LaEuAl4 (F-43m, #216) by DFT-r2SCAN (remark: the magnetic order is undecided) => largest site-resolved magnetic moment 6.89 μ_B, saturation magnetization 0.65 T, absolute spin polarisation at the Fermi level 30 %, energetic preference for ferromagnetism over the lowest-lying alternative ordering 3 meV per magnetic atom
(010) CaB4O7 surface (Pmn2_1, #31) by DFT-r2SCAN => ionization potential 6.5 eV
ruthenium (0001) surface with an additional 1 carbon and 1 oxygen atoms (geometry 86248f) by DFT-r2SCAN => ΔE vs. initial structure -1.27 eV
NaCaAs (Pnma) by an optimally tuned hybrid (PBE-based, with a spin-orbit correction) => computed lowest direct band gap minus fundamental band gap from the optimally tuned hybrid 0.00 eV
(001) BaYGa2 surface (Pmmn, #59) by DFT-PBE => vacuum work function 2.0 eV
CsSb4O6Cl (P6/mmm) by DFT-HSE06 => computed minimum direct energy gap 3.93 eV
cubic antiperovskite Ca3AuN by DFT-PBE => net magnetization 0.0 μB per atom
EuCu4As2 (R-3m, #166) by the Hubbard-I limit (on PBEsol, with multiplets scaled to measurement) => f-ion valence in the Hubbard-I approximation 2
TbPtAl2 (Cmcm) by DFT-r2SCAN (remark: 4f moments left out) => net magnetization 0.0 μB per atom
NC–Si–NH–Si(CH2)(O)–F dimers at −1% strain by Quantum ESPRESSO (PBE, equivalent core) => O(1s) core-electron binding energy shift -0.72 eV, ΔBE(Si 2p, right atom) 2.91 eV
10^20.7 cm⁻³ Be-doped GaSb from growth at 700 °C and anion share 0.85 by our DFT code (r2SCAN) => decimal logarithm of the hole number density per cubic centimetre 20.70, log10 of the solid solubility limit in atoms/cm³ 20.61
(11-21) ScOsSi surface (P-62m, #189) by RPBE => RPBE activation energy for N2 dissociation from the gas phase 0.44 eV, DFT-RPBE N2 dissociation barrier relative to the adsorbed molecule 0.85 eV, RPBE transition-state energy for N2 dissociation 0.44 eV, adsorption energy of intact N2 (RPBE) -0.42 eV
ZrRhP (Pnma, #62) by DFT-PBEsol => volume 15 Å³/atom
PbI2 (R3m) by G₀W₀@r2SCAN, before the exciton => computed fundamental gap from G0W0 without electron–hole interaction 3.47 eV
Ba3MgAl8 (P4/mmm) by DFT-r2SCAN => largest site-resolved magnetic moment 0.11 μ_B, saturation magnetization 0.04 T, absolute spin polarisation at the Fermi level 21 %
AlP on Ga3InAs4 at +0% strain, cation first by DFT-PBEsol => magnitude of the lattice strain in the barrier layer 5.43 %
Si(111) terminated with 2/3 OCH3 and 1/3 F under +1% strain by DFT-PBEsol (remark: counted from the hydrogen-terminated face) => surface stress change -0.473 N/m
NeArAs4O6 (Cm, #8) by vdW-DF3-opt2 => decomposition energy (negative if stable) 17 meV atom⁻¹
CuGaO2, doped with 10^20.65 cm⁻³ Mg, grown at 1100 °C with anion share 0.65 and copper share 1 by our DFT code (r2SCAN) (remark: in holes, at the solubility limit) => common logarithm of the doping limit per cubic centimetre 21.50
SrLaH5 (P4/mmm, #123) by DFT-r2SCAN => formation energy per atom -0.6 eV/atom
TlYS2 (P6_3/mmc, #194) by r2SCAN+rVV10 => formation energy per atom -1.7 eV/atom
LaBi2O4I (P4/mmm, #123) by HSE06+D3 => net magnetization 0.0 μB per atom
NiSi2–Si junction (type B, Al fraction 1/3 in atomic layer 0, doping density N = 3 × 10²⁰ cm⁻³) by DFT-PBEsol => work of separation 2.61 J/m^2, Fermi-level penetration into the slab's own bands 0.00 eV
Tl2Pb5Bi2Te10 (R-3m, #166) by DFT-r2SCAN => volume 35 Å³/atom
WC-gated stack (high-k: 2.2 nm HfO2, IL: 0.75 nm SiO2) with the O plane co-doped with 1 C and 2 N by PBEsol rigid separation => work of separation 7.96 J/m^2
Na2PbCl6 (P-31m, #162) by DFT-HSE06 => computed band-gap energy 2.3 eV
(11-21) LiPt3P surface (P-62m, #189) by DFT-r2SCAN => γ_surf 1.2 J/m^2
Th4CuAl7 (R-3m, #166) by DFT-r2SCAN => ρ 7.71 g/cm3, decomposition energy (negative if stable) 69 meV atom⁻¹, atomisation energy per atom 4.81 eV/atom, total density of states (TDOS) at E_F 0.75 per eV per atom
ZnAlF5 (C2/c, #15) by DFT-r2SCAN => volume 11 Å³/atom
CsRh2Sb2 (I4/mmm), (001) surface by RPBE => O adsorption energy (RPBE) 0.65 eV
1-micron-thick AlGa3As2P2 with 1E15/cm³ doping by VASP (mBJ) => V_BR 51.5 V, electron-initiated impact ionisation threshold 3.23 eV, v_drift of electrons at breakdown 0.559 10⁷ cm/s, field strength for a hole impact ionisation rate of 10⁴ per cm 0.532 MV/cm
LiNbO3-type ZnSnO3 (R3c) by DFT-r2SCAN => formation energy per atom -1.7 eV/atom